Formula & Space group & measured & Functional & Cell volume per atom [Å^3/atom] \\
\hline
zircon-type thorium orthogermanate & - & volume 14.24 Å³/atom (diffraction) & r2SCAN+D3(BJ) & 14 \\
Al7P3Sb2As2 & P1 & - & PET-OMat-S (machine-learned potential) & 24 \\
epsilon-titanium(II) hydride & - & volume 7.25 Å³/atom (diffraction) & PBE & 7 \\
HfZrO4 & P21/m & - & SevenNet-l3i5+D3(BJ) (machine-learned potential) & 11 \\
Ag & Fm-3m & volume 17.05 Å³/atom (293 K, diffraction) & RPBE & 19 \\
beta-cristobalite SiO2 & I-42d & SiO2 (P3221): volume 13.03 Å³/atom (diffraction) & MACE-MPA-0 (machine-learned potential) & 16 \\
monoclinic ordered GaSc$_{1.5}$Al$_{0.5}$BN$_{4}$ & C2 & - & PBE & 11 \\
monoclinic BiSb$_{5}$Te$_{9}$ & Cm & - & PET-OMAD-S+D3(BJ) (machine-learned potential) & 30 \\